Simulation summary

crystal	symmetry	system	theory	remark	result	observed
Cs2CuF6Rh	Fm-3m	-	hybrid DFT (HSE06)	doubtful: two programs disagree under PBEsol	extinction coefficient at 589 nm 0.000; RI at 193 nm 1.780; extinction coefficient at 193 nm 0.008	-
C3H6N8O	P21/c	at 2 GPa	r2SCAN+D3(BJ)	-	lowest optical phonon frequency at Γ (imaginary shown as negative) 60.55 cm⁻¹	-
Ba2O6TlV	R-3	on the lattice of Ba2TlNbO6	PET-OMAD-S (machine-learned potential)	-	compression modulus 90 GPa	-
InTe	Fm-3m	-2.4% uniaxial strain along [111]	PET-OMAD-S (machine-learned potential)	-	volume per atom 28.9 Å^3/atom	unstrained InTe (Fm-3m): volume = 29.22 Å³/atom (diffraction)